DFT results

Crystal; Symmetry; Case; Method; Result; lab value
In2Te4O11; C2/c; no spin; DFT (r2SCAN); E_form -1.28 eV/atom; -
Cs2TcMnAs2; Pccm; -; r²SCAN+rVV10; "crystallographic density Dx 5.70 g/cm3; cohesive energy Ec 3.40 eV/atom; density of states at the Fermi energy 0.131 per eV per atom"; -
La3NbSn2Sb3; P63/mcm; -; DFT (r2SCAN); calculated E_gap 0.00 eV; -
Cs2CuVS4; Imm2; -; r²SCAN+rVV10; "crystallographic density Dx 3.75 g/cm3; cohesive energy Ec 4.12 eV/atom"; -
ThZnSbN; P4/nmm; -; DFT (r2SCAN); mean atomic volume 21.2 Å3/atom; -
Hf3MoRe5; P-3m1; -; DFT (r2SCAN); calculated E_gap 0.00 eV; -
SiO2; I-43m; -; DFT-PBE; mean atomic volume 19.4 Å3/atom; SiO2 (P3221): volume 12.57 Å³/atom (diffraction)
Bi25O24Cl27; P1; spin-paired calculation; r²SCAN+rVV10; calculated minimum direct band gap 3.26 eV; -
LuCuS2; P63mc; -; DFT (r2SCAN); magnetic moment 0.00 Bohr magnetons per atom; -
cubic TiS2; Fd-3m; -; hybrid DFT (HSE06); calculated minimum direct band gap 0.18 eV; -
CaZn2As2; P-3m1; -; DFT-PBE; mean atomic volume 21.4 Å3/atom; volume 21.03 Å³/atom (diffraction)
WRh3; P63/mmc; -; DFT (r2SCAN); magnetic moment 0.00 Bohr magnetons per atom; -